NdCuGa3 [I4mm] / DFT-PBEsol / lattice constant a: 4.175 Å / lattice constant c: 10.36 Å / density: 7.670 g/cm³ / mean distance to the nearest neighbour: 2.535 Å / shortest distance between two atoms: 2.357 Å [measured: a = 4.191, c = 10.409 Å (200 K, diffraction)]
Hf2ZrN [C2/m] / PET-MAD-S 1.6 (machine-learned potential) / volume: 17.5 Å³ per atom